{"compound": "orthorhombic Pt5Ag", "space_group": "Cmmm", "system": "(010)-oriented surface, 11.8 Å thick", "method": "HSE06", "vacuum work function [eV]": 5.74}
{"compound": "hexagonal La2AuZnSi2", "space_group": "P-6m2", "system": "(11-20)-oriented surface, 8.5 Å thick", "method": "HSE06", "vacuum work function [eV]": 3.55}
{"compound": "monoclinic La2AgF8", "space_group": "C2/m", "system": "(010)-oriented surface, 11.3 Å thick", "method": "HISS", "vacuum work function [eV]": 6.80}
{"compound": "orthorhombic In3GaAs2Sb2", "space_group": "Pmm2", "system": "substitutional Pb on the In site (site 2 of 2), site fraction 1/12", "method": "HSE06", "remark": "doubtful: it includes the strain energy of another functional's geometry", "substitutional energy [eV]": 1.30}
{"compound": "orthorhombic MgZn4O5", "space_group": "Immm", "system": "(010)-oriented surface, 6.4 Å thick", "method": "r2SCAN", "calculated minimum direct band gap [eV]": 1.743, "experiment": "Zn0.8Mg0.2O (alloy, Fm-3m): smallest direct gap = 4.73 eV (film, abstract says band gap)"}
{"compound": "hexagonal CaHSBr", "space_group": "P6_3mc", "system": "(11-20)-oriented surface, 8.7 Å thick", "method": "PET-OMAD-S (machine-learned potential)", "surface formation energy [J/m²]": 0.32}
{"compound": "cubic Laves phase TiCr2", "system": "substitutional Ta on the Ti site, site fraction 1/8", "method": "r2SCAN-L", "remark": "doubtful: it includes the strain energy of another functional's geometry", "substitutional energy [eV]": -0.22}
{"compound": "orthorhombic GaAl7N8", "space_group": "Amm2", "system": "neutral Ga on the Al site (site 5 of 5), 64-atom supercell, referenced to the pure elements", "method": "HSE06", "remark": "doubtful: it includes the strain energy of another functional's geometry", "defect formation energy [eV]": 2.41}